1. polar o-Hf0.5Zr0.5O2 with 3.12% of the cations replaced by Be and 1.56% of the O sites left vacant as compensation, biaxially strained (-2%) (111) film, one Zr16Hf15BeO63 special quasi-random supercell, monodomain state, direction 1 the long axis and direction 3 the polar axis, with P measured from fluorite: DFT-PBEsol (remark: not checked against measurements) C11 391 GPa, C22 382 GPa, C33 369 GPa, C23 135 GPa, C13 129 GPa, C12 161 GPa
2. the first transition state in the aqueous cleavage of the Ga-O bond of [Ga(OH)3-OSi(OH)3]⁻ (a cluster model of a silicate of Ga) by HF with H3O⁺, 3 further explicit waters, etchant at 1 mol/L, its parts already together, a path on which the metal first binds the new group; at this point: Ga-F forms: B3LYP-D4/C-PCM r(Ga–O_leaving) 1.835 angstrom, absolute value of the imaginary frequency 101 cm⁻¹, forming Ga–F bond distance 2.735 angstrom, angle between the forming bond and the leaving-group bond 86 degrees
3. fully OH-covered 4H-SiC(0001) with one OH on each top Si site, reaction O-H* + MoO2Cl2 → O-MoO2Cl* + HCl, A = 0.98 nm², P = 10 Pa: transition-state theory on rev-vdW-DF2//r2SCAN+rVV10 (remark: this method missed its lab check on sticking probabilities; a higher saddle may lie on the way; a lower path may exist; on the hexagonally stacked one of this polytype's two terraces) log10(net TOF / s⁻¹) at 150 °C, without competing reactions -6.4, log10(net TOF / s⁻¹) at 250 °C, without competing reactions -5.6, log10(net TOF / s⁻¹) at 350 °C, without competing reactions -5.0, log10(net TOF / s⁻¹) at 450 °C, without competing reactions -4.6
4. W–I bond scission of WI* to W* + I* over the Si termination of tetragonal WSi2(112): optB88-vdW//rev-vdW-DF2 (remark: the same calculation in rev-vdW-DF2 missed its lab check) transition-state energy relative to the adsorbed reactant 1.53 eV
5. hexagonal MoC (P-6m2), Ru diffusing by the vacancy mechanism, on the C sublattice, in a pair with one C vacancy: PBEsol on r2SCAN geometries (remark: not checked against measurements; may not be converged with the cell's size; the host rearranges differently round the pair and the lone vacancy) solute–vacancy binding energy (positive = attractive) 1.42 eV
6. MoO(OH)Cl2* dissociation into MoOCl2* and OH* on Mo(110): optB88-vdW//rev-vdW-DF2 (remark: this method puts whole depositions too far uphill) ΔE of reaction with adsorbates at infinite separation -0.29 eV
7. free-standing (111) slab of polar orthorhombic (Pca21) ZrO2 with 4 cation layers, polar axis along c, 1×2 supercell, 1 O²⁻ transferred from the negative to the positive surface per 92 Å²: r2SCAN+rVV10 (remark: not checked against measurements) surface energy per unit area (mean of both faces) 1.52 J/m^2, E − E(bulk monoclinic P21/c) 576.2 meV per cation, energy of the parent bulk crystal relative to the bulk monoclinic (P21/c) phase 34.8 meV per cation, reaction energy per pair of charges placed on the surfaces, relative to the clean slab (negative if favourable) -0.455 eV, ΔE_vac (P+ surface minus P− surface) 0.23 eV, ionisation energy change ΔIE from the bare film (bulk band-edge reference, two-face average) -0.18 eV
8. gas-phase dissociation Si(NMe2)(OEt) → Si(NMe2) + OEt: ωB97M-V//ωB97X-D3(BJ) (remark: not checked against measurements; a structure keeps a stray imaginary mode) D_0 4.59 eV
9. cubic AlCo (Pm-3m), free-standing [111] nanowire (d = 1.26 nm), modeled as a periodic Al27Co27 cell of 54 atoms: r2SCAN on rescaled PBEsol geometries (remark: functionals differ widely on its moments) density of states at the Fermi level 0.383 states/(eV atom)
10. Mo(NH)Br3* → MoBr3* + NH* on the Mo/N-terminated β-Mo2N(001) surface: harmonic transition-state theory on RPBE//rev-vdW-DF2 (remark: the program warned about an electronic state; a reactant or product has no intact minimum) log10 of the forward rate constant in s⁻¹ at 200 °C -0.8, log10 of the forward rate constant in s⁻¹ at 300 °C 1.7, log10 of the forward rate constant in s⁻¹ at 400 °C 3.4
11. monoclinic HfO2 (P21/c), Mg–vacancy complex (Mg_Hf–V_O), charge -1, spin 1/2, on the O site with 3 Hf at a mean 2.08 Å, about C1 symmetry, nucleus: O with 2 Hf at 1.99 to 2.01 Å and 1 Mg at 2.11 Å, 3.63 Å from the atom with the most spin: PBEsol on HSE06 geometries Fermi contact hyperfine coupling a_iso of ¹⁷O -12.7 MHz, ¹⁷O anisotropic hfi parameter (A∥ − a)/2 -1.91 MHz, eQV_zz/h at the ¹⁷O nucleus 0.93 MHz, N↑ − N↓ in the atom's Voronoi cell 0.031 electrons
12. gaseous W(CO)4⁺, doublet, cation of: tetracarbonyltungsten: ωB97X-D3(BJ) shortest centre–ligand W–C bond distance 1.986 angstrom, longest centre–ligand distance r_max(W–C) 2.104 angstrom, smallest carbon–tungsten–carbon angle 84 degrees, ∠(C–W–C)_max 178 degrees
13. zinc blende AlN co-doped with 25% Mg and 25% Hf on the cation sites, fully relaxed Al24Mg12Hf12N48 supercell, one special quasi-random structure: r2SCAN+rVV10 Al effective coordination number 3.9, average bond length of Al 1.910 angstrom, Hf effective coordination number 4.0, average bond length of Hf 2.041 angstrom, Mg effective coordination number 3.9, average bond length of Mg 2.077 angstrom
14. InGaZnO4 (amorphous, low density, 4.75 g/cm³), Zn atom (bonded to 3 O; 3.31 Å from the defect) at an O vacancy (charge +2; the missing O was bonded to 1 In and 1 Ga; nearest metals In at 2.4 Å, Ga at 2.5 Å, In at 3.0 Å, Ga at 3.3 Å and Zn at 3.3 Å): HSE06 on r2SCAN geometries (remark: such values missed their lab check; a learned potential made the glass; includes a lasting rearrangement of the glass) nuclear quadrupole coupling constant C_Q of ⁶⁷Zn 49.1 MHz
15. amorphous Zn2SiO4 network, reaction Si-O + H2O → Si-OH + H-O of one molecule with one Si-O bond, at one 1.62 Å bond of the attacked SiO4 unit, selected for low transition-state energy, the leaving O bound to 1 Si and 2 Zn at 95° and 142° from the bond: rev-vdW-DF2 on r2SCAN+rVV10 geometries (remark: barely checked against measurements; a learned potential made the glass; other bonds change too; probably about 0.2 eV too low, to judge by coupled cluster on molecules; the search is unsure in glasses with a metal; includes the molecule's move from another atom, where it may react more easily; the attacked bond doesn't fully break) activation energy relative to the molecule's lowest-energy state next to the bond 0.57 eV
16. substitutional V on the Mo site next to a vacancy of Te in a freestanding 2H-MoTe2 monolayer: rev-vdW-DF2 (remark: such values missed their lab check) E(+/0) - E_VBM 0.17 eV, E_CBM - E(+/0) 0.93 eV, (+1/0) transition level referenced to vacuum -4.91 eV, E(0/-) - E_VBM 0.49 eV, E_CBM - E(0/-) 0.62 eV, (0/-1) transition level referenced to vacuum -4.59 eV
17. gas-phase reaction ZrCp2(OMe)2 → ZrCp2(OMe) + OMe: r2SCAN-D4//PBE0-D3(BJ) (remark: not checked against measurements) bond dissociation energy at 298 K (as an enthalpy) 372.6 kJ mol⁻¹
18. gas-phase reaction SnMe3(NHiPr) → SnMe3 + NHiPr: CCSD(T)//PBE0-D3(BJ) (remark: not checked against measurements) bond dissociation energy at 298 K (as an enthalpy) 304.2 kJ mol⁻¹
19. amorphous WO3 slab with a surface OH density of 4.1 per nm², modeling the native oxide on tungsten, reaction O-H* + Ru(EtCp)2 → O-Ru(EtCp)* + EtCpH (Ru(EtCp)2 = bis(ethylcyclopentadienyl)ruthenium) at a full inhibitor layer of trimethoxy(propyl)silane (bound by Si(nPr)(OMe)3 + H* → SiC5H13O2* + CH4O; 2.0 per nm²), less one molecule per cell,, A = 1.46 nm² per cell: r2SCAN+rVV10 (remark: not checked against measurements; one patch of a glass that a learned potential made) adsorbed-product state energy with respect to the isolated reactants -0.03 eV, reaction energy from the separated reactants to the separated products 0.98 eV
20. amorphous Al2O3 with 7.2 OH/nm², reaction [C2H3O2]* + AlMe2(OiPr) → Me* + [C2H3O2]AlMe(OiPr)* (AlMe2(OiPr) = isopropoxodimethylaluminium) at a full inhibitor layer of acetic acid (bound by AcOH + OH* → C2H3O2* + H2O; 5.4 per nm²), A = 1.11 nm², P = 10 Pa: transition-state theory on optB88-vdW//r2SCAN+rVV10 (remark: not checked against measurements; one patch of a glass that a learned potential made; the product can fall back, so it assumes a further step that takes 1 s; the reference layer relaxed to a lower form; the slab has a lower form; with estimated vibrations) log10(net TOF / s⁻¹) at 150 °C, without competing reactions -21.7, log10(net TOF / s⁻¹) at 250 °C, without competing reactions -21.1, log10(net TOF / s⁻¹) at 350 °C, without competing reactions -20.7
21. atomic N on the Si-terminated MnP-type RhSi(011) surface, axes b < a < c, 1.3 N atoms/nm², most stable site: rev-vdW-DF2 maximum relaxation distance of any host atom 0.29 angstrom, host-lattice strain energy 0.54 eV
22. the gas-phase dissociative electron attachment e⁻ + CuH(hfac) → CuH⁻ + hfac, hfac: hexafluoroacetylacetonato: B2GP-PLYP-D3(BJ)//ωB97X-D3(BJ) (remark: not checked against measurements) 0 K thermochemical limit for the reaction 2.03 eV
23. the aqueous cleavage of the Ge-H bond of GeH2(GeH3)-H (a cluster model of germanium) by OH⁻, 3 further explicit waters, etchant at 1 mol/L, direct path with no adduct: ωB97M-V/SMD//B3LYP-D4 (remark: this method missed its lab check; no saddle was found, so a constrained structure stands in for it) electronic energy of the first transition state relative to the separated reactants (Ge-O forms, Ge-H breaks and H transfer) 71.0 kJ/mol
24. ligand redistribution ZrF4(g) + AlH(CH3)2(g) → ZrHF3(g) + Al(CH3)2F(g): collision-limit rate theory on ωB97M-V//ωB97X-D3(BJ) (remark: not checked against measurements; no saddle was found, and the real rate may be far lower; the pair may be trapped as a complex) log10 of an upper limit on the reaction probability per collision at 100 °C in the high-pressure limit -2.4, log10 of an upper limit on the reaction probability per collision at 200 °C in the high-pressure limit -1.7, log10 of an upper limit on the reaction probability per collision at 300 °C in the high-pressure limit -1.3, log10 of an upper limit on the reaction probability per collision at 400 °C in the high-pressure limit -1.1
25. cristobalite-like GeSe2 (I-42d), Ta incorporated on the Ge sublattice: r2SCAN+rVV10 with HSE06 band edges (remark: this method missed its lab check on levels) zero-phonon line (ZPL) for electron capture at q = +1 1.28 eV, lattice relaxation energy for electron capture by the +1 charge state 0.14 eV, FWHM at room temperature of the luminescence from electron capture by a centre of charge +1 0.20 eV
26. low quartz (SiO2), H at an interstitial site, lowest-energy state along the hop path: DFT-PBEsol (remark: a rival form or path lies close; not checked against measurements) relaxation volume in charge state -1 with the Fermi level at the valence band maximum 17.1 Å³, relaxation volume at charge -1, Fermi level at the bottom of the conduction band 4.6 Å³
27. splitting of chemisorbed CNH2 into adsorbed CNH and a hydrogen adatom on Al-terminated Al3Ta(110): harmonic transition-state theory on RPBE//rev-vdW-DF2 (remark: a lower minimum than the products' lies just after the saddle) log10 of the reverse rate constant in s⁻¹ at 300 °C, per site at unit coverages 5.5
28. the gas-phase dissociative electron attachment e⁻ + BH2(AsH3) → BH2⁻ + AsH3: PBE0-D3(BJ)//ωB97X-D3(BJ) (remark: not checked against measurements; a ground state's spin is unsure; the neutral has a lower form) 0 K thermochemical limit for the reaction 0.84 eV
29. anatase TiO2 with 2 Al for Ti and 2 interstitial Li in 8 formula units, lowest arrangement found, stress-free, space group P-4m2: r2SCAN+rVV10 (remark: not checked against measurements) O weight at the valence band maximum (VBM) 0.98, Ti-projected weight of the conduction band edge 0.98
30. amorphous 2:1:3 indium-gallium-zinc oxide, O atom (bonded to 1 In, 1 Ga and 1 Zn; to 1 In, 1 Ga and 2 Zn without the defect; 1.76 Å from the defect) at an O vacancy (charge +2; the missing O was bonded to 2 In, 1 Ga and 1 Zn; nearest metals In at 2.2 Å, Ga at 2.3 Å, In at 2.3 Å, Zn at 2.9 Å and Zn at 3.4 Å): HSE06 on r2SCAN geometries (remark: such values missed their lab check; a learned potential made the glass; includes a lasting rearrangement of the glass) ¹⁷O quadrupole coupling C_Q (eQV_zz/h) 4.17 MHz
31. MoO2Cl2 adsorbate on the (110) face of fluorinated rutile SnO2, 4.7 terminal F/nm² and 4.7 bridging F/nm², 0.78 intact molecules per nm²: rev-vdW-DF2//r2SCAN+rVV10 (remark: not checked against measurements; depends on the slab's thickness; at best metastable, as a reacted form is lower in r2SCAN+rVV10) energy of adsorption, negative when adsorption is favorable -0.39 eV
32. hexagonal AlBaGe (P-6m2): DFT-r2SCAN (remark: the lattice has imaginary phonons at 295 K in one or more functionals) unit-cell parameter a 4.352 angstrom, unit cell dimension c 5.208 angstrom; vs expt.: a = 4.351, c = 5.14 Å (experimental lattice constant quoted from Evans et al.)